Computed values

Formula; Symmetry; Case; Method; Remark; Result; experiment
AlGa2S9Sb3; -; two-dimensional crystal; hybrid DFT (HSE06); -; theoretical band gap 1.50 eV; -
fluorite-type Al2Cu; Fm-3m; -; optB86b-vdW; -; bulk modulus 98 GPa; Al2Cu (I4/mcm): bulk modulus = 117 GPa (powder, equation of state fit)
InGa2As3; I-4m2; -; GFN1-xTB (tight binding); without LO-TO splitting; top optical phonon 237 cm-1; -
CsCl-type thallium bromide; -; -; DFT (PBEsol); -; energy of formation -0.99 eV/atom; formation enthalpy = -41.9 kcal/mol, or -0.908 eV/atom (298 K)
C2N4Si; Cc; -; DFT (PBE); -; volume 7.6 Å³/atom; -
Co2CuFeNi4; Pmm2; -; EAM (force field); without LO-TO splitting; top optical phonon 312 cm-1; -
AlN2Y; R-3m; -; DFT (PBEsol); -; elastic Debye temperature 645.9 K; -
MgZnAl4O8; F-43m; -; SevenNet-0+D3(BJ) (machine-learned potential); without LO-TO splitting; top optical phonon 748 cm-1; -